Calculations on SiS2-type BeBr2 (+3% uniaxial strain along [001]) with r2SCAN+D3(BJ) yield a theoretical E_g (direct) of 6.120 eV. Calculations on an isolated sheet of ordered GaSe0.5S0.5 with HSE06@PBE yield a theoretical E_g (direct) of 3.540 eV. With PBE0, we obtain for PbGePAs (R3m, No. 160) a theoretical E_g (direct) of 1.713 eV. Calculations on Ca2BiTaO6 (Pmm2, No. 25) with revPBE yield a theoretical E_g (direct) of 2.208 eV. Calculations on α-Al2O3 (R-3c) with HSE06@PBE yield a theoretical E_g (direct) of 7.628 eV. Experiment gives it a band gap of 8.8 eV (α, 300 K). With GW (G0W0 from LDA), we obtain for cubic BaTiO3 (Pm-3m) (+1.2% biaxial strain in the (001) plane) a theoretical E_g (direct) of 3.183 eV. In the lab, unstrained BaTiO3 (Pm-3m) shows a band gap of 3.41 eV (thermal gap from high-temperature equilibrium conductivity (above 600 C), conductivity minimum vs PO2). Calculations on GaAlN2 (P3m1) (-2% biaxial strain in the (0001) plane) with PBEsol+D3(BJ) yield a theoretical E_g (direct) of 2.660 eV. Calculations on GeHf5N8 (I-4, No. 82) (-2.25% biaxial strain in the (001) plane) with mBJ yield a theoretical E_g (direct) of 2.946 eV. With DFT-PBEsol, we obtain for WTeMo2O12 (P4) (-1.5% biaxial strain in the (100) plane) a theoretical E_g (direct) of 0.762 eV. Calculations on CsLuC2O6 (C2/c) (-2% uniaxial strain along [100]) with HSE06@PBE yield a theoretical E_g (direct) of 6.737 eV. With HSE03, we obtain for a sheet of MoSSe a theoretical E_g (direct) of 1.952 eV. With DFT-PBEsol, we obtain for ordered GaP0.2As0.8 (R3m, No. 160) a theoretical E_g (direct) of 0.620 eV. When GaP0.2As0.8 (alloy, F-43m) is measured, the band gap is 1.62 eV (300 K). Calculations on ordered YIn1.5Al0.5N3 (Amm2, No. 38) with WC yield a theoretical E_g (direct) of 0.612 eV. With hybrid DFT (HSE06), we obtain for Sc3Ga3WO12 (R3, No. 146) a theoretical E_g (direct) of 4.672 eV. With HSE06@PBE, we obtain for cubic pyrochlore Pb2Nb2O7 (-2.4% biaxial strain in the (001) plane) a theoretical E_g (direct) of 2.469 eV. With DFT (r2SCAN), we obtain for GeS2O6 (P21/c) (remark: doubtful) a theoretical E_g (direct) of 3.996 eV.